Simulation summary

With r2SCAN meta-GGA, we obtain for N7 Sc6 Y1 in I4/mmm a volume of 12 Å³/atom.
With PET-OMAD-S+D3(BJ) (machine-learned potential), we obtain for Be2 Hg4 Se5 Te1 in Cm (-3% equibiaxial strain in (001)) a volume of 23 Å³/atom.
With r2SCAN meta-GGA, we obtain for Mo1 Ta2 W4 in R-3m a volume of 16 Å³/atom.
With DFT (PBEsol), we obtain for Ga1 In1 O2 in C2/c a volume of 17 Å³/atom.
Calculations on ZrGe in P21/m with HSE06 hybrid DFT yield a volume of 19 Å³/atom.
Calculations on F1 Ge1 La1 N2 in Cmcm (-0.8% uniaxial strain parallel to [100]) with DFT (PBEsol) yield a volume of 15 Å³/atom.
With AM05, we obtain for high-pressure clinoenstatite (MgSiO₃) in C2/c (-1.5% equibiaxial strain in (001)) a volume of 10 Å³/atom. As measured, unstrained MgSiO3 (Pbca) has a volume of 10.43 Å³/atom (diffraction).
Calculations on N2 Pb1 Si1 in I-42d with MS0 yield a volume of 14 Å³/atom.
With DFT-LDA, we obtain for Ga1 Rh1 Sr1 in P4/nmm a volume of 22 Å³/atom.
Calculations on Al1 F6 Rh1 in R-3 with PET-OMAD-S (machine-learned potential) yield a volume of 11 Å³/atom.
Calculations on La3Al4Ge2 in P-62m with r2SCAN meta-GGA yield a volume of 23 Å³/atom.
With rVV10, we obtain for Ag1 H1 Se1 in Aem2 a volume of 21 Å³/atom.
With r2SCAN meta-GGA, we obtain for ScNiAs in F-43m (-1.5% biaxial strain in the (001) plane) a volume of 16 Å³/atom.
With rMS-RPBEl, we obtain for K2AsBr5 in C2 a volume of 48 Å³/atom.
Calculations on Fe1 Mn2 Sn1 in F-43m with DFT (PBEsol) (remark: doubtful) yield a volume of 13 Å³/atom.
With DFT (PBEsol), we obtain for MoAg8 in I4/mmm a volume of 17 Å³/atom.